Computed values

compound & space group & case & theory & V/N [Å³ per atom] & experimental value \\
\hline
chalcopyrite-type ZnGeP$_2$ & - & - & DFT (PBE) & 20.5 & volume = 20.05 Å³/atom (diffraction) \\
chalcopyrite InAgSe$_2$ & - & - & PET-OMat-S+D3(BJ) (machine-learned potential) & 27.8 & volume = 27.27 Å³/atom (diffraction) \\
orthorhombic NiPtCo & No. 44 & - & EAM (force field) & 12.0 & - \\
MoWSi2C4 & P3m1 & 2 + 2 superlattice & DFT (LDA) & 11.3 & - \\
orthorhombic VNbO$_4$ & No. 65 & (1,1) superlattice & DFT (PBEsol) & 10.8 & - \\
alpha-ThSi2-type LaGe$_2$ & No. 141 & - & DFT (PBE) & 24.4 & - \\
tetragonal GaCuSeS & No. 81 & (2,2) superlattice & PET-OMAD-S (machine-learned potential) & 19.8 & - \\
monoclinic Sb$_3$AlAs$_2$P$_2$ & No. 6 & (2,2) superlattice & DFT (PBE) & 24.1 & - \\